r2SCAN run on RbBeP (P63/mmc) finished: atomic volume = 22 Å³ per atom
TM run on Ni2ZrSi2 (I4/mmm, No. 139), +2% isotropic strain within the (001) plane finished: atomic volume = 14 Å³ per atom; vs experiment: unstrained Ni2ZrSi2 (I4/mmm): volume = 13.61 Å³/atom (diffraction)
HSE06 run on SrSnO3 (Imma), at 7.5 GPa finished: atomic volume = 13 Å³ per atom; vs experiment: SrSnO3 (Pnma) at ambient pressure: volume = 13.13 Å³/atom (diffraction)
MACE-MPA-0 (machine-learned potential) run on SnGa3Co4 (R-3m, No. 166) finished: atomic volume = 13 Å³ per atom
r2SCAN run on CuTe5 (Cmmm, No. 65) finished: atomic volume = 31 Å³ per atom
HISS run on HfLi2K2Te4 (C2/m, No. 12) finished: atomic volume = 30 Å³ per atom
PBEsol run on Ta5TiGe3 (R3, No. 146), +1.6% isotropic strain within the (0001) plane finished: atomic volume = 18 Å³ per atom
MACE-MPA-0 (machine-learned potential) run on Zn2MgTe3 (Cm, No. 8) finished: atomic volume = 31 Å³ per atom
PBEsol run on RuCuAl4 (C2/m) finished: atomic volume = 14 Å³ per atom
LDA run on TiSiGe (Fdd2, No. 43), uniaxial strain ε = +2% along [100] finished: atomic volume = 15 Å³ per atom
r2SCAN run on cesium germanium bromide (P4/mmm, No. 123) finished: atomic volume = 34 Å³ per atom
EAM (force field) run on Ni3Ag2Al (C2/m) finished: atomic volume = 14 Å³ per atom
SOGGA11 run on Ag3Zn6Ga2BO12 (I222), +1.5% biaxial strain in the (010) plane finished: atomic volume = 12 Å³ per atom
PBEsol run on AuAg6 (R-3m), at 2.5 GPa finished: atomic volume = 16 Å³ per atom
PET-OMat-S (machine-learned potential) run on Ru3Co2Si5 (R-3m) finished: atomic volume = 12 Å³ per atom
rVV10 run on C4H4O2 (P-1) finished: atomic volume = 10 Å³ per atom; vs experiment: volume = 10.39 Å³/atom (118 K, diffraction)
PBE+U run on FePtGe2O6 (Cmmm, No. 65) finished: atomic volume = 11 Å³ per atom
HSE06 run on PdZrSi (Pnma, No. 62), at 4 gigapascals finished: atomic volume = 16 Å³ per atom
PBEsol run on BiInK2Cl6 (R3, No. 146) finished: atomic volume = 33 Å³ per atom
r2SCAN+rVV10 run on VMo2Se2Te4 (P3m1, No. 156) finished: atomic volume = 25 Å³ per atom
rVV10 run on carbonyl sulfide (R3m, No. 160), at 0.5 gigapascals finished: atomic volume = 19 Å³ per atom
MACE-MPA-0 (machine-learned potential) run on AgLiC2 (P-6m2, No. 187), +1.5% isotropic strain within the (0001) plane finished: atomic volume = 18 Å³ per atom
EAM (force field) run on Au2Ni (C2/m, No. 12), at 8 gigapascals finished: atomic volume = 14 Å³ per atom
MACE-MPA-0 (machine-learned potential) run on TaTiO4 (I-4m2, No. 119), +1.6% isotropic strain within the (001) plane finished: atomic volume = 13 Å³ per atom